DFT results

compound  symmetry  system  functional  remark  result  observed
NbTiGe  I4/mmm  on the lattice of NbNiGe  DFT (PBEsol)  -  calculated band gap 0.00 eV  -
SrMgTe2  R-3m  on the lattice of CaMgTe2  TASK  -  calculated smallest direct gap 3.921 eV  -
La2Pd2SnAs  P-6m2  at 2 GPa  r2SCAN+SOC  -  density of states within about 0.2 eV of the Fermi level 0.474 states/eV per atom  -
rhombohedral Li$_{4}$CaSb$_{2}$  R$\bar{3}$m  -  MS-PBEl  -  calculated band gap 0.97 eV  -
MgSc2GeO6  R3  -  DFT (PBEsol)  without LO-TO splitting  highest zone-center phonon frequency 649 cm⁻¹  -
triclinic Ag$_{2}$HgSnS$_{2}$TeSe  P1  -  LAK  doubtful: it includes the strain energy of another functional's geometry  formation energy -0.27 eV per atom  -
cubic BaSrYAsO$_{6}$  F$\bar{4}$3m  -  DFT (PBEsol)  -  static dielectric constant 27.5  -
LaNiSiN  P4/nmm  -  PBEsol+DMFT  -  largest lasting moment of a d shell in the paramagnet 0.062 μB; largest instantaneous moment of a d shell 0.985 μB; mass enhancement of the quasiparticles 1.142  -
PdPt5Ag2  Immm  -1.6% uniaxial strain along [001]  DFT (r2SCAN)  -  volume 15.5 Å³ per atom  -
MgZn2O3  I-4m2  at 10 GPa  rMGGAC  -  calculated smallest direct gap 2.137 eV  MgZn2O3 (alloy, P63mc): band gap 3.99 eV (film, optical transmission)
CsB2NbO6  R-3m  -  r2SCAN+D3(BJ)-ATM  -  static dielectric constant 10.7  -
KCuC2  C2/m  -  r2SCAN+D4  -  mean electronic relative permittivity 3.838; long-wavelength refractive index (mean over directions) 1.959  -
hexagonal LaIr$_{3}$Ni$_{2}$  P6/mmm  -  DFT (PBEsol)  without LO-TO splitting  highest zone-center phonon frequency 286 cm⁻¹  -
orthorhombic La$_{2}$Al$_{3}$Sn  Pmm2  -  SevenNet-0 (machine-learned potential)  -  volume 26.1 Å³ per atom  -
cubic MgSc$_{3}$O  Pm$\bar{3}$m  shear strain of +4.5% between the [110] and [001] directions  r2SCAN-L  -  density of states within about 0.2 eV of the Fermi level 0.553 states/eV per atom; energy relative to the unstrained cell 8.955 meV/atom; shear stress 3.516 GPa  -
tetragonal Y$_{2}$SiMoO$_{8}$  I$\bar{4}$  biaxial ε$_{∥}$ = +1.2%, (001) plane  DFT (PBEsol)  -  energy relative to the unstrained cell 3.308 meV/atom; mean in-plane stress, positive in tension 3.803 GPa  -
tetragonal Ba$_{2}$Sr$_{2}$InGa$_{3}$Al$_{4}$  I4mm  shear strain of +1.5% between the [110] and [001] directions  MS1  -  density of states within about 0.4 eV of the Fermi level 0.299 states/eV per atom  -
Cs2Sn2Cl5I  Amm2  -  DD-r2SCANH  -  calculated band gap 2.56 eV  -
Zn2SiO4-III  Pnma  -  rigid-ion Morse (force field)  without LO-TO splitting  highest zone-center phonon frequency 919 cm⁻¹  -
cubic CdSc$_{3}$N  Pm$\bar{3}$m  -  DFT-LDA  -  formation energy -1.21 eV per atom  -
tetragonal BaCa$_{4}$Cd  P4/mmm  -  MS-B86bl  -  density of states within about 0.2 eV of the Fermi level 1.073 states/eV per atom  -
K2NiF4-type Ba$_{2}$ZrO$_{4}$  -  shear strain of +2.25% between the [110] and [001] directions  hybrid DFT (HSE06)  -  calculated smallest direct gap 4.810 eV; energy relative to the unstrained cell 1.281 meV/atom; shear stress 1.085 GPa  -
orthorhombic PdInSn  Ima2  -  DFT (PBEsol)  -  lowest optical phonon at the zone centre (negative if imaginary) 77.63 cm⁻¹  -
orthorhombic TaAlPt$_{3}$  Cmcm  using the TaAlRu$_{3}$ cell parameters  DFT (r2SCAN)  without LO-TO splitting  highest zone-center phonon frequency 344 cm⁻¹  -
orthorhombic TiRuAuPt  Pmmm  -  DFT (PBEsol)  -  formation energy -0.48 eV per atom  -
rhombohedral hafnium disulfide  R$\bar{3}$m  +0.5% strain applied along the [0001] axis  GW (G0W0@r2SCAN)  -  calculated smallest direct gap 3.373 eV  -
tetragonal BaCa$_{2}$PSb  P4mm  -  SCAN  -  volume 38.3 Å³ per atom  -
orthorhombic Al$_{4}$As$_{3}$Sb  Pmm2  -  PET-OMAD-S+D3(BJ) (machine-learned potential)  -  volume 23.6 Å³ per atom  -
tetragonal NaAgS  P4/nmm  -  MACE-MPA-0 (machine-learned potential)  -  bulk modulus 41 GPa  -
hexagonal LaTeF  P6$_{3}$/mmc  -  DFT (r2SCAN)  -  volume 24.3 Å³ per atom  -
Zn4SSeTe2  Cm  -  HSEsol  -  volume 24.3 Å³ per atom  -
monoclinic CsAuSe$_{3}$  C2/c  -  DFT (PBEsol)  doubtful  static dielectric constant 12.1  -